Simulation summary

formula  symmetry  system  experiment  functional  result
orthorhombic GaAlNAs  No. 25  biaxially strained by +2.25% in the (001) plane  -  PBE  lattice constant a 3.600 Å; lattice constant b 3.760 Å; lattice constant c 4.983 Å; density 4.570 g/cm³; mean distance to the nearest neighbour 2.130 Å; shortest distance from As to its first shell of neighbours 2.394 Å
In3GaSe3S  P3m1  -3% biaxial strain in the (0001) plane  -  PBE+D3(BJ)  lattice constant a 3.800 Å; lattice constant c 16.69 Å; density 5.435 g/cm³; mean distance to the nearest neighbour 2.555 Å; shortest distance from Ga to its first shell of neighbours 2.492 Å; longest distance from Ga to its first shell of neighbours 2.610 Å
Ta2WS6  Cm  +1% biaxial strain in the (001) plane  -  PBE+D3(BJ)  lattice constant a 5.696 Å; lattice constant b 9.867 Å; lattice constant c 6.210 Å; density 7.377 g/cm³; mean distance to the nearest neighbour 2.434 Å; shortest distance from S to its first shell of neighbours 2.424 Å
CaHfAs2  R-3m  -  -  PBEsol  lattice constant a 3.888 Å; lattice constant c 20.17 Å; density 6.952 g/cm³; mean distance to the nearest neighbour 2.758 Å; shortest distance from Ca to its first shell of neighbours 2.907 Å; longest distance from Ca to its first shell of neighbours 2.907 Å
orthorhombic PbSnSSe  No. 25  -  -  PBEsol  lattice constant a 4.183 Å; lattice constant b 5.925 Å; lattice constant c 4.284 Å; density 6.834 g/cm³; mean distance to the nearest neighbour 2.861 Å; shortest distance from S to its first shell of neighbours 2.755 Å
rhombohedral Ba3PtVO6  No. 167  -  -  PBE+U  lattice constant a 10.16 Å; lattice constant c 11.72 Å
orthorhombic NiCdIn8  No. 21  -  -  PBEsol  lattice constant a 6.670 Å; lattice constant b 11.09 Å; lattice constant c 6.434 Å; density 7.604 g/cm³; mean distance to the nearest neighbour 2.683 Å
rhombohedral Cd3BeS3Se  No. 160  -  -  r2SCAN  lattice constant a 8.007 Å; lattice constant c 9.935 Å; density 4.708 g/cm³; mean distance to the nearest neighbour 2.313 Å; shortest distance from Be to its first shell of neighbours 2.151 Å; longest distance from Be to its first shell of neighbours 2.292 Å
FeNiB2  Amm2  -1.2% biaxial strain in the (001) plane  -  PBE  lattice constant a 2.959 Å; lattice constant b 2.879 Å; lattice constant c 7.418 Å; density 7.156 g/cm³; mean distance to the nearest neighbour 1.967 Å; shortest distance from Fe to its first shell of neighbours 2.131 Å
trigonal GaAlNP  No. 156  -  -  PBE  lattice constant a 3.546 Å; lattice constant c 5.852 Å; density 3.692 g/cm³; mean distance to the nearest neighbour 2.050 Å
sinoite (Si2N2O)  -  biaxially strained by -2.4% in the (010) plane  Si2N2O (Cmc21): a = 8.871, b = 5.491, c = 4.85 Å (diffraction, on the paper's own axes); unstrained Si2N2O (Cmc21): density 2.8 g/cm³ (theoretical (fully dense) density)  PBEsol  lattice constant a 8.716 Å; lattice constant b 5.577 Å; lattice constant c 4.751 Å; density 2.881 g/cm³; mean distance to the nearest neighbour 1.659 Å; shortest distance from O to its first shell of neighbours 1.625 Å
cubic Zr3VO8  No. 221  at p = 4 GPa  -  PBEsol  lattice constant a 4.960 Å; density 6.158 g/cm³; mean distance to the nearest neighbour 2.115 Å; shortest distance from V to its first shell of neighbours 2.098 Å; longest distance from V to its first shell of neighbours 2.098 Å; change in volume -1.510 %
monoclinic AgCu4As3S4  No. 6  at p = 4 GPa  -  PBE  lattice constant a 5.176 Å; lattice constant b 3.783 Å; lattice constant c 11.43 Å; density 5.349 g/cm³; mean distance to the nearest neighbour 2.269 Å; shortest distance from S to its first shell of neighbours 2.204 Å
CuIn4GaS8  F-43m  +2% biaxial strain in the (111) plane  -  PBE  lattice constant a 10.79 Å; density 4.489 g/cm³; mean distance to the nearest neighbour 2.452 Å; shortest distance from Cu to its first shell of neighbours 2.345 Å; longest distance from Cu to its first shell of neighbours 2.384 Å; strain normal to the (111) plane -1.399 %
hexagonal Pd2Ge  No. 194  at p = 4.5 GPa  Pd2Ge (Fe2P type, P-62m) at ambient pressure: density 10.69 g/cm³ (X-ray density)  r2SCAN  lattice constant a 4.255 Å; lattice constant c 5.580 Å; density 10.84 g/cm³; mean distance to the nearest neighbour 2.568 Å; mean distance from the Pd site to its first shell of neighbours 2.775 Å
Ti3Ta2Nb2N7  R3m  -  -  PBE  lattice constant a 3.059 Å; lattice constant c 53.37 Å; density 9.092 g/cm³; mean distance to the nearest neighbour 2.159 Å; shortest distance from Nb to its first shell of neighbours 2.198 Å; longest distance from Nb to its first shell of neighbours 2.243 Å